When SmCo3B2 (samarium cobalt boride) in P6/mmm, No. 191 is calculated with WC, the density of states within about 0.2 eV of the Fermi energy is 1.918 states/eV per atom, the spin polarisation in the vicinity of the Fermi level is 72.34 % and the max. atomic spin moment ms is 5.361 Bohr magnetons. We ran DFT-LDA on FeCoC (iron cobalt carbide) in P2/m, No. 10 (spins parallel) and found that its magnetic moment per atom is 0.38 μB/atom. We ran DFT (PBEsol) on intermetallic KHg4Bi3 in P4/mmm, No. 123 and found that its mean atomic volume is 31.5 Å^3/atom. When intermetallic TiCuNi3Al in Amm2, No. 38 is calculated with MACE-MPA-0 (machine-learned potential), the Voigt–Reuss–Hill shear modulus is 52.81 GPa, the VRH Young's modulus is 142.6 GPa, the Voigt-Reuss-Hill Poisson ratio ν_VRH is 0.350, the longitudinal wave velocity of the polycrystalline aggregate is 5.674 km/s, the polycrystalline shear wave velocity is 2.724 km/s and the Debye temperature derived from elastic moduli is 395.8 K. When C10H10Br2O2 in Cc, No. 9 is calculated with r2SCAN+D3(BJ), the mean atomic volume is 10.9 Å^3/atom. In the lab, C10H10Br2O2 (Cc) shows a volume of 11.84 Å³/atom (295 K, diffraction). When cubic perovskite SrNbO3 in Pm-3m, No. 221 is calculated with BLYP, the density of states within about 0.2 eV of the Fermi energy is 0.269 states/eV per atom. We ran DFT (PBEsol) on intermetallic HfZrIrCo in F-43m, No. 216 (remark: not the ground state) and found that its density of states within about 0.2 eV of the Fermi energy is 0.976 states/eV per atom, its avg. Fermi velocity vF is 3.527 10⁵ m/s, its spin polarisation in the vicinity of the Fermi level is -21.24 % and its max. atomic spin moment ms is 0.991 Bohr magnetons. We ran DFT (PBEsol) on intermetallic Co2Pd2Ni3 in R3m, No. 160 and found that its mean atomic volume is 11.8 Å^3/atom.